First-principles data

Measurements on Au1 Ca2 N1 (Cmcm) find a volume of 19.89 Å³/atom (diffraction). At the r2SCANh level, Au1 Ca2 N1 [R$\bar{3}$m] shows a volume of 20.2 Å³ per atom.
According to r²SCAN, Lu2AgCuS4 [P3m1] has a volume of 21.0 Å³ per atom.
Measurements on Ir (Fm-3m) find a volume of 14.15 Å³/atom (diffraction). At the r²SCAN level, Ir [C2/m] (NM calculation) shows a volume of 15.4 Å³ per atom.
According to r²SCAN, KVO2 [R-3m] has a volume of 12.3 Å³ per atom.
At the r²SCAN level, As1 Se3 Y3 [I4$_1$32] shows a volume of 27.8 Å³ per atom.
According to r²SCAN, SrLaScGeO6 [R3] has a volume of 12.1 Å³ per atom.
At the r²SCAN level, Lu3AlO6 [Cmc21] shows a volume of 12.4 Å³ per atom.
At the r²SCAN level, PbY2O2 [I4/mmm] shows a volume of 20.6 Å³ per atom.